Simulation summary

At the PET-OMAD-S+D3(BJ) (machine-learned potential) level, MoWS₂Se₂ (P6̄m2) ((1+1) SL) shows a formation energy of -0.83 eV/atom.
At the PBE+D3(BJ) level, a sheet of MoSTe (two layers, parallel, S over Mo) shows a lattice constant a of 3.320 Å, a mean distance to the nearest neighbour of 2.516 Å, a height between the outermost atoms of 9.745 Å and a spacing of the two layers' centres of 6.358 Å.
According to DFT-PBE, K₄Cl₂IBr (P2/m) ((1+1) SL) has an electron effective mass of 0.41 m_e.
At the DFT-PBEsol level, CoIrAl₂ (P4/mmm) shows a density of 10.16 g/cm³, a mean distance to the nearest neighbour of 2.530 Å, a lattice constant a of 4.125 Å, a lattice constant c of 2.932 Å and a mean distance from Ir to its 8 nearest neighbours of 2.530 Å.
According to DFT-PBEsol, InGaPAs (Pmm2) ((3+3) SL) has a bulk modulus of 68 GPa.
At the PBE+D3(BJ) level, ZrSnSe₂S₂ (Pm) ((1+1) SL) shows a density of states within about 0.4 eV of the Fermi level of 0.180 states/eV per atom.
According to DFT-PBE, Co₂GeSi (P2₁/m) has a mean distance from Co to its 10 nearest neighbours of 2.547 Å.
According to revPBE, Si₆GeCSn₄ (Pm) ((1+1) SL) has a density of states within about 0.4 eV of the Fermi level of 0.196 states/eV per atom.
At the DFT (LDA) level, TaMo (Pm-3m) (1 + 1 superlattice) shows a volume of 16.0 Å³/atom.
According to r²SCAN+rVV10, BaSrCa₂N₂Cl₂ (R3m) ((1+1) SL) has a formation energy of -1.77 eV/atom.
According to DFT-PBEsol, TaNbTiCN2 (P1) (2 + 2 superlattice) has a formation energy of -0.99 eV/atom.
According to PBE+D3(BJ), 1T-titanium disulfide (P3̄m1) has a volume of 17.9 Å³/atom. Experimentally, it has a volume of 18.96 Å³/atom (diffraction).
According to GFN1-xTB (tight binding), Al2AsP (Pmmn) (2 + 2 superlattice) has a shear modulus (Hill average) of 38.93 GPa, a Young's modulus (Hill average) of 101.8 GPa, a Poisson's ratio (Hill average) of 0.308, a longitudinal speed of sound in a polycrystal of 5.955 km/s, a transverse speed of sound in a polycrystal of 3.139 km/s and an elastic Debye temperature of 408.0 K.
At the PBE+D3(BJ) level, a 2D form of CdSc₂Se₄ (bilayer, parallel stacking, Se over Sc) shows an electron affinity of 4.12 eV.
According to r²SCAN+D3(BJ), AgLi2Bi (Fm-3m) (remark: doubtful: the cell's symmetry or starting geometry may have kept it from a lower structure) has a volume of 18.1 Å³/atom. In experiments on AgLi2Bi (F-43m), the volume is 19.10 Å³/atom (diffraction).
According to r²SCAN+D3(BJ), a 2D form of tantalum disulfide (bilayer, 0° twist, S atop S) has a work function of 5.11 eV.
At the DFT-PBE level, WMoNi6 (P-6m2) shows a density of states within about 0.4 eV of the Fermi level of 0.952 states/eV per atom.
At the DFT-PBE level, K₂PtSeS (Pmmm) ((1+1) SL) shows an electron effective mass of 0.55 m_e.
At the SevenNet-l3i5 (machine-learned potential) level, Cd₄MgZnN₄ (P4/mmm) ((1+1) SL) shows a formation energy of 0.40 eV/atom.
At the EAM (force field) level, TiW2 (Fmmm) shows a volume of 16.4 Å³/atom.
According to SCAN, TaMoSe₂S₂ (P6̄m2) ((2+2) SL) (remark: doubtful) has a density of states within about 0.4 eV of the Fermi level of 0.330 states/eV per atom.
According to LAK, a 2D form of SnSiCS (two monolayers stacked with a 180° twist, tin above sulfur) (remark: doubtful) has a work function of 3.29 eV.
According to DFT-PBE, Cu₂AlInO₄ (P3m1) ((2+2) SL) has a volume of 12.7 Å³/atom.
At the HSE06@PBE level, a 2D form of indium monoselenide (bilayer, 0° twist, Se atop Se) shows an ionization potential of 6.13 eV.
According to DFT (LDA), a 2D form of molybdenum disulfide has a calculated band gap of 1.82 eV.
According to PBE+D3(BJ), a 2D form of molybdenum ditelluride (bilayer, 180° twist, Te above a hollow site) has a lattice constant a of 3.505 Å, a mean distance to the nearest neighbour of 2.718 Å, a height between the outermost atoms of 10.64 Å and a spacing of the two layers' centres of 7.011 Å.
At the PW91 level, GaAlSiO (P3m1) (remark: doubtful: it includes the strain energy of another functional's geometry) shows a formation energy of -0.53 eV/atom.
According to DFT-PBE, InAlSbAs (Pmm2) has a formation energy of -0.21 eV/atom.
At the HSE06+D3(BJ) level, a 2D form of bismuth sulfide (bilayer, 0° twist, S atop S) shows an electron affinity of 5.12 eV.
At the DFT-r2SCAN level, CuPt (P4/mmm) (1 + 1 superlattice) shows a volume of 13.6 Å³/atom.
At the DFT (LDA) level, Cu₂InGaO₄ (P3̄m1) ((1+1) SL) shows a calculated band gap of 0.44 eV.
According to PBE+D3(BJ), a 2D form of ScGaS₃ (two stacked monolayers, same orientation, sulfur above deeper-lying sulfur) has a calculated band gap of 0.00 eV.